PBE+D3(BJ) gives trigonal HfSnS₄ (space group P-3m1) ((0001) plane strained biaxially by +1.6%) a strain normal to the (0001) plane of -0.910 %.
PET-MAD-S 1.6 (machine-learned potential) predicts that simple cubic Bi (space group Pm-3m) has a volume of 34.5 Å³ per atom. Experimentally, Bi (R-3m) has a volume of 35.39 Å³/atom (diffraction).
PBE+U gives rhombohedral Ba₂Gd₃Al₉ (space group R3m) a lattice constant a of 5.710 Å and a lattice constant c of 35.49 Å.
GGA-PBE gives TiSiC2 (space group P3m1) a bulk modulus of 182 GPa.
GGA-PBE gives trigonal VMoC (space group P3m1) ((11-20) plane strained biaxially by -0.5%) a volume of 11.7 Å³ per atom.
HSE06@PBE gives a sheet of Ge4SSeTe2 an electron affinity of 3.44 eV.
HSE06 gives rhombohedral MgSO (space group R3m) ((0001) plane strained biaxially by +1.6%) a theoretical smallest direct gap of 0.762 eV.
PET-OMat-S (machine-learned potential) predicts that orthorhombic IrNiGe₂ (space group Pmc2₁) has an energy of formation of -0.30 eV per atom.
LAK predicts that cubic Hf₃InN₄ (space group Pm-3m) (remark: doubtful: it includes the strain energy of another functional's geometry) has an energy of formation of -1.20 eV per atom.
PET-OMat-S (machine-learned potential) gives hexagonal TaWCo₆ (space group P-6m2) (remark: without LO-TO splitting) a top optical phonon of 289 cm⁻¹.
GGA-PBE gives Cs2SBr3I3 (space group R3m) a volume of 41.2 Å³ per atom.
revPBE+D3 gives monoclinic GeSi₂N₄ (space group Pm) ((001) plane strained biaxially by +3%) a theoretical band gap of 3.02 eV.
LDA gives hexagonal CdZnAsF (space group P-6m2) (at a pressure of 6 GPa) a volume of 18.8 Å³ per atom.
mBJ predicts that chalcopyrite BeSiN2 (space group I-42d) (+1.6% uniaxial strain along [001], other dimensions held) has a mean electron mass of 0.42 electron masses.
rev-vdW-DF2 gives WNbSe2Te2 (space group P3m1) an energy of formation of -0.45 eV per atom.
TPSS gives monoclinic MnSnS₂ (space group C2/m) a theoretical band gap of 0.24 eV.